Simulation summary

Q: What does HSE06 give for tetragonal cadmium diphosphide?
A: The computed VBM–CBM gap is 2.14 eV.
Experiment gives it a band gap of 2.02 eV (single crystal, 293 K).